Simulation summary

* cubic strontium fluoride [Fm-3m], at 5 GPa: PBEsol a-axis lattice constant 5.638 angstrom, ρ 4.656 g/cm³, average nearest-neighbor distance ⟨dNN⟩ 2.441 angstrom, min. F–1NN distance 2.441 angstrom, largest F–ligand distance in the first coordination shell 2.441 angstrom, ΔV/V0 -5.781 % [lab value: SrF2 (Fm-3m) at ambient pressure: a = 5.8 Å; SrF2 (fluorite, Fm-3m) at ambient pressure: density = 4.277 g/cm³ (298 K, X-ray)]